First-principles data

hexagonal Cs<sub>3</sub>Cl<sub>2</sub>Br (space group P-6m2, No. 187), -0.8% axial strain in the [0001] direction; rSCAN; theoretical smallest direct gap 5.010 eV
monoclinic Tl<sub>3</sub>RbCs<sub>2</sub>I<sub>6</sub> (space group C2/m, No. 12); PET-OMAD-S (machine-learned potential); lowest optical phonon at the zone centre (negative if imaginary) 24.74 cm⁻¹
monoclinic NbOBrI<sub>2</sub> (space group C2/m, No. 12), +1% isotropic strain within the (010) plane; r²SCAN+D3(BJ); mean electron mass 2.12 m_e
BaLaPSe (space group R3m); MACE-MPA-0+D3(BJ) (machine-learned potential); lowest optical phonon at the zone centre (negative if imaginary) 80.65 cm⁻¹
orthorhombic Al<sub>2</sub>NiIr<sub>2</sub>Ti<sub>3</sub>Si (space group Amm2, No. 38); r²SCAN; density 8.573 g/cm³; mean distance to the nearest neighbour 2.517 Å; lattice constant a 2.995 Å; lattice constant b 12.18 Å; lattice constant c 7.102 Å; mean distance from the Al site to its 12 nearest neighbours 2.780 Å
monoclinic C<sub>38</sub>H<sub>22</sub> (space group P2<sub>1</sub>/c, No. 14), at 1 gigapascals; rVV10 (remark: doubtful: two programs disagree under rVV10); mean electron mass 2.84 m_e
tetragonal GaHg<sub>2</sub>NaS<sub>4</sub> (space group I-42m, No. 121), +2.25% isotropic strain within the (001) plane; HSE06; lattice constant a 6.219 Å; lattice constant c 10.23 Å; density 5.220 g/cm³; mean distance to the nearest neighbour 2.418 Å; shortest distance from Na to its first shell of neighbours 2.762 Å; longest distance from Na to its first shell of neighbours 2.762 Å
Nb2Ru3Mo4 (space group P-3m1); MACE-MPA-0 (machine-learned potential); elastic constant C44 58.00 GPa; Poisson's ratio (Hill average) 0.390; longitudinal speed of sound in a polycrystal 5.845 km/s; transverse speed of sound in a polycrystal 2.479 km/s; elastic Debye temperature 332.6 K
cubic Sc<sub>6</sub>Mg<sub>2</sub>O (space group Fm-3m, No. 225); PBEsol; volume 20 Å³/atom
cubic Ga<sub>4</sub>Mn (space group Im-3m, No. 229); r²SCAN (remark: not the ground state); density of states within about 0.2 eV of the Fermi level 0.281 states/eV per atom; spin polarisation near the Fermi level 68.29 %; largest spin moment on one atom 1.149 μB; vs experimental value: ordered moment 0.8 μB (cubic PtHg4 type, for Mn, 1.5 K, neutron powder diffraction)
Ir2BiAsS2 (space group P21); PBEsol; energy of formation -0.4 eV/atom
rhombohedral Bi<sub>2</sub>InSe<sub>4</sub> (space group R-3m, No. 166); LDA; energy of formation -0.4 eV/atom
hexagonal AuPd<sub>5</sub>Sb<sub>3</sub> (space group P6<sub>3</sub>/mcm, No. 193), at 2.5 gigapascals; HSE06; theoretical band gap 0.0 eV
hexagonal ordered Mo<sub>0.5</sub>W<sub>0.5</sub>C (space group P-6m2, No. 187); HSE06; bulk modulus 408 GPa; vs experimental value: Mo0.5W0.5C (alloy, P-6m2): bulk modulus 399.9 GPa (in situ high-pressure XRD)
Ti3TaCo4Cu4 (space group Pmm2); MACE-MPA-0 (machine-learned potential) (remark: without LO-TO splitting); top optical phonon 283 cm-1
Zn6NSbBi2 (space group Fm-3m); r²SCAN; volume 20 Å³/atom
CBrN (space group R3m); PET-MAD-S 1.6+D3(BJ) (machine-learned potential); lowest optical phonon at the zone centre (negative if imaginary) 121.1 cm⁻¹
CaBeNH (space group P3m1); HSEsol; theoretical band gap 2.7 eV
rhombohedral VHfAl<sub>2</sub>N<sub>4</sub> (space group R3m, No. 160); WC (remark: doubtful: it includes the strain energy of another functional's geometry); energy of formation -1.6 eV/atom
monoclinic ordered Mg<sub>3</sub>Pd<sub>4</sub>Sb<sub>0.5</sub>As<sub>0.5</sub> (space group P2/m, No. 10), +1% isotropic strain within the (001) plane; r²SCAN; longest distance from As to its first shell of neighbours 2.755 Å; strain normal to the (001) plane -0.691 %
tetragonal SnMnAg<sub>2</sub>S<sub>4</sub> (space group I-4, No. 82); PBEsol; volume 23 Å³/atom
monoclinic FeOBr (space group P2/c, No. 13); rVV10 (remark: doubtful: the gap is so narrow that the bands may be inverted); hole mass (harmonic mean over directions) 1.079 m_e
orthorhombic PtSeO<sub>4</sub> (space group Cmcm, No. 63); HSE06; theoretical band gap 1.6 eV
cubic MgLi<sub>2</sub>Ge (space group F-43m, No. 216); TASK; theoretical band gap 0.8 eV